{"formula": "Hg6S2SeTe3", "sg": "P3m1", "xc": "DFT (PBEsol)", "average volume per atom [Å3/atom]": 30.4}
{"formula": "TlLi₂I₃", "sg": "#115", "case": "at 4 GPa", "xc": "DFT-LDA", "average volume per atom [Å3/atom]": 27.7}
{"formula": "CoZrMg", "sg": "#63", "case": "at 3 GPa", "xc": "EAM (force field)", "remark": "doubtful: it relaxed to a cell whose proportions differ from the given one's by over 8%", "average volume per atom [Å3/atom]": 17.4}
{"formula": "RbKNaP", "sg": "P63mc", "xc": "DFT (PBEsol)", "average volume per atom [Å3/atom]": 31.4}
{"formula": "AgPtCd₂", "sg": "#123", "xc": "HSE06 hybrid DFT", "average volume per atom [Å3/atom]": 18.1}
{"formula": "PbSe2", "sg": "Pnnm", "xc": "SevenNet-0 (machine-learned potential)", "average volume per atom [Å3/atom]": 32.7}
{"formula": "PdSnS3", "sg": "C2/m", "xc": "r²SCAN+rVV10", "average volume per atom [Å3/atom]": 23.3}
{"formula": "Ru₂La₂GeSi", "sg": "#99", "case": "at 2 GPa", "xc": "r2SCAN meta-GGA", "average volume per atom [Å3/atom]": 21.3}
{"formula": "Sc2InAl3N6", "sg": "P-3m1", "case": "+1.6% biaxial strain in the (0001) plane", "xc": "PET-OMAD-S (machine-learned potential)", "average volume per atom [Å3/atom]": 10.2}
{"formula": "In₂RuLi", "sg": "#225", "xc": "MACE-MPA-0 (machine-learned potential)", "average volume per atom [Å3/atom]": 17.2, "lab value": "volume = 16.69 Å³/atom (diffraction)"}
{"formula": "TiYSb", "sg": "#129", "xc": "DFT (PBEsol)", "average volume per atom [Å3/atom]": 22.5}
{"formula": "Bi₂Sn₂Te₅", "sg": "#8", "xc": "AM05", "average volume per atom [Å3/atom]": 34.1}
{"formula": "infinite-layer SrCuO2", "sg": "P4/mmm", "case": "-1.6% biaxial strain in the (001) plane", "xc": "DFT (PBEsol)", "average volume per atom [Å3/atom]": 12.7}
{"formula": "AuCa₂O₂Br", "sg": "#166", "xc": "DFT (PBEsol)", "average volume per atom [Å3/atom]": 19.4}
{"formula": "SnAg₂H₆", "sg": "#164", "xc": "DFT (PBEsol)", "average volume per atom [Å3/atom]": 12.9}
{"formula": "ZrSc₂CaO₆", "sg": "#146", "xc": "rigid-ion Morse (force field)", "average volume per atom [Å3/atom]": 12.6}